Pr2Fe2O3Se2 (I4/mmm): theory against experiment

Lattice constant c. Calculations give 17.91 Å with PBEsol. In the lab it is 18.448 Å (powder, 295 K, X-ray Rietveld refinement).

Lattice constant a. Calculations give 3.938 Å with PBEsol. Experiment gives 4.047 Å (powder X-ray diffraction), 4.045 Å and 4.044 Å (powder, 295 K, X-ray Rietveld refinement).